O₄TeZn, ultrathin sheet, at the lattice parameters of ZnWO₄ by DFT-PBEsol -> ionization potential 7.93 eV
ZrN (P63/mmc), started as NiAs type by MACE-MPA-0 (machine-learned potential) -> average volume per atom 12.6 A^3/atom [measured: ZrN (Fm-3m): volume = 11.99 Å³/atom (diffraction)]
trigonal Al₂C₂Hf₃Ti (#156) by DFT-PBEsol -> average volume per atom 15.7 A^3/atom
orthorhombic Se₈TiZr₃ (#25) by PBE+D3(BJ) -> average volume per atom 24.9 A^3/atom
trigonal MgO₃Zn₂ (#156) by DFT-r2SCAN -> effective mass of electrons 0.25 m0
OPb, ultrathin sheet, in-plane uniaxial ε = +2.4%, ⊥ shortest lattice translation, other dimensions kept constant by GLLB-SC -> effective mass of electrons 0.46 m0
tetragonal InO₆Sr₂Ta (#87) by HSE06@PBE -> computed minimum direct band gap 6.056 eV [measured: InO6Sr2Ta (P21/c): band gap = 3.84 eV (powder, diffuse reflectance)]
monoclinic Al₃As₆Ga₂In (#8), at the lattice parameters of InGa₂Al₃P₆ by DFT-PBEsol -> mean nearest-neighbor separation 2.374 Å, average As-site bond length (4 nearest neighbors) 2.395 Å
SnSb2Se2Te2 (R3m), +3% uniaxial strain along [1-100] by DFT (LDA) -> average volume per atom 28.5 A^3/atom
trigonal Ag₂Ga₂Se₃Te (#156), at the lattice parameters of In₂Ga₂Se₃Te by DFT (LDA) -> density of states within about 0.2 eV of the Fermi energy 0.666 states/eV per atom
rhombohedral Ca₂O₈P₂Sr (#166), +1.2% uniaxial deformation along [0001] by HSE06@PBE -> computed energy gap 7.45 eV
ZrTi5N6 (C2/m), +2.4% uniaxial strain along [100] by PET-OMat-S (machine-learned potential) -> strain energy per atom 5.940 meV atom⁻¹, uniaxial stress (tension positive) 7.902 GPa
monoclinic S₃Se₅Zr₄ (#8) by GFN1-xTB (tight binding) -> average volume per atom 22.8 A^3/atom
2H-MoTe₂, under 1 GPa by DFT (LDA) -> average volume per atom 23.6 A^3/atom [measured: MoTe2 (P63/mmc) at ambient pressure: volume = 24.96 Å³/atom (diffraction)]
tetragonal CoO₄Sb (#119), +1.6% equibiaxial strain in (100) by SevenNet-l3i5 (machine-learned potential) -> strain energy per atom 3.617 meV atom⁻¹, average in-plane normal stress (+ tensile, − compressive) 2.827 GPa
hexagonal Ga₂SeTe (#186), -3% equibiaxial strain in (0001) by DFT (LDA) -> average volume per atom 25.1 A^3/atom
VMoN2 (P3m1) by SevenNet-l3i5 (machine-learned potential) -> Hill-averaged shear modulus GH 124.5 GPa, VRH-averaged elastic modulus E 328.6 GPa, elastic constant C11 440.3 GPa, elastic constant C12 205.9 GPa, elastic constant C13 202.1 GPa, elastic constant C33 691.0 GPa
AlN₂P, ultrathin sheet by DFT-r2SCAN -> ionization potential 6.24 eV
orthorhombic tridymite (O₂Si) (#20), -2% uniaxial deformation along [001] by DFT-PBE -> lattice constant a 5.012 Å, lattice constant b 8.957 Å, unit cell dimension c 8.229 Å, ρ 2.161 g/cm^3, mean nearest-neighbor separation 1.618 Å, shortest Si–neighbor distance in the first coordination shell 1.611 Å [measured: O2Si (C2221): a = 5.034, b = 8.755, c = 8.212 Å (diffraction, on the paper's own axes); unstrained O2Si (α-tridymite, C2221): density = 2.26 g/cm³ (natural mineral)]
tetragonal CoNi₆Pd (#123) by DFT-r2SCAN -> magnetic moment 0.83 μB per atom
monoclinic C₂Ge₄Si₅Sn (#8), +2.4% uniaxial deformation along [100] by DFT (LDA) -> density of states within about 0.4 eV of the Fermi energy 0.068 states/eV per atom, strain energy per atom 4.652 meV atom⁻¹, uniaxial stress (tension positive) 3.534 GPa
perovskite F₃MgNa (#62) by DFT (LDA) -> average volume per atom 10.7 A^3/atom [measured: volume = 11.15 Å³/atom (25 K, diffraction)]
h-AsRuZr by DFT-PBEsol -> average volume per atom 16.1 A^3/atom
trigonal Al₂LuO₆Yb (#164) by DFT-PBEsol -> average volume per atom 11.1 A^3/atom
TiMoN2 (P-6m2) by DFT-PBEsol -> density of states within about 0.2 eV of the Fermi energy 0.599 states/eV per atom, mean Fermi speed 2.557 10⁵ m/s
rhombohedral AuIn₂SbSn₂ (#160), +1.2% equibiaxial strain in (0001) by rev-vdW-DF2 (remark: doubtful) -> strain energy per atom 1.253 meV atom⁻¹
β-GaInO₃, -1.5% equibiaxial strain in (001) by PET-OMat-S+D3(BJ) (machine-learned potential) -> strain energy per atom 4.872 meV atom⁻¹, average in-plane normal stress (+ tensile, − compressive) -4.078 GPa
monoclinic CuGd₂O₄ (#14) by PBE+U -> average volume per atom 13.3 A^3/atom [measured: CuGd2O4 (I4/mmm): volume = 12.85 Å³/atom (diffraction)]
trigonal Al₄SSeTe₂ (#156), under 2 GPa by PBE+D3(BJ) -> lattice constant a 3.813 Å, unit cell dimension c 15.93 Å, ρ 3.927 g/cm^3, mean nearest-neighbor separation 2.495 Å, shortest Te–neighbor distance in the first coordination shell 2.604 Å, longest Te–neighbour distance in the first coordination sphere 2.605 Å
weberite F₇GaNa₂Ni by PBE+U -> lattice constant a 7.253 Å, lattice constant b 10.35 Å, unit cell dimension c 7.529 Å [measured: a = 7.181, b = 10.243, c = 7.426 Å (powder, on the paper's own axes)]
orthorhombic Cd₅Th₃ (#63), at the lattice parameters of Th₃Tl₅ by DFT-PBEsol -> density of states within about 0.4 eV of the Fermi energy 1.089 states/eV per atom
monoclinic Ge₂HfNiSi₂ (#5) by DFT-PBEsol -> ΔEf -0.15 eV/atom